First-principles data

Within AM05, millerite (nickel(II) sulfide) in #160 is found to have a spin moment at the Ni site of 0.00 Bohr magnetons. In experiments on NiS (P63/mmc), the ordered moment is 1.45 μB (powder, for Ni, 4.2 K, neutron diffraction).